Compound & Symmetry & Theory & Bulk modulus [GPa] & experimental value \\
\hline
ScHf2Sb & P42/mmc & GGA-PBEsol & 104 & - \\
monoclinic AlMoO3 & No. 11 & r²SCAN+U & 126 & - \\
tetragonal KCoO2 & No. 129 & r2SCAN meta-GGA & 75 & - \\
In2Se2S & I41md & r²SCAN+rVV10 & 20 & - \\
ScAsO3 & Pnma & r2SCAN meta-GGA & 137 & - \\
Ba4Sb2O & I4mm & r²SCAN+rVV10 & 37 & - \\
orthorhombic Ba2Bi3 & No. 71 & r²SCAN+rVV10 & 37 & - \\
tetragonal Ca2HoZn3 & No. 123 & r2SCAN meta-GGA & 45 & - \\
orthorhombic Ho3As2S & No. 71 & r²SCAN+rVV10 & 93 & - \\
Ge2Se & Cmcm & r²SCAN+D4 & 35 & - \\
monoclinic Ag4HgI6 & No. 9 & r2SCAN meta-GGA & 18 & - \\
tetragonal SrNdGaO4 & No. 107 & r2SCAN meta-GGA & 159 & - \\
Mn4RhS8 & R3m & r2SCAN meta-GGA & 61 & - \\
orthorhombic Ir3Zn5 & No. 65 & r2SCAN meta-GGA & 198 & - \\
alpha-MgSO4 & - & r2SCAN meta-GGA & 77 & bulk modulus = 64.11 GPa (neutron powder diffraction to 6.4 GPa at room temperature) \\
monoclinic Tb5AsSe5 & No. 12 & r2SCAN meta-GGA & 69 & - \\
L11 NiCu & No. 166 & r2SCAN meta-GGA & 194 & - \\
cubic Ag2SO4 & No. 227 & r2SCAN meta-GGA & 97 & - \\
YTaGe & P4/nmm & r²SCAN+rVV10 & 115 & - \\
trigonal CaAlGe2 & No. 164 & r2SCAN meta-GGA & 60 & - \\
Ho2Fe3Al & R-3m & r2SCAN meta-GGA & 88 & - \\
hexagonal Sc10Ga3Sb3 & No. 189 & r2SCAN meta-GGA & 80 & - \\
monoclinic GeSiS3 & No. 12 & r²SCAN+rVV10 & 28 & - \\
MgRh6GeAs3 & P-6m2 & r²SCAN+rVV10 & 198 & - \\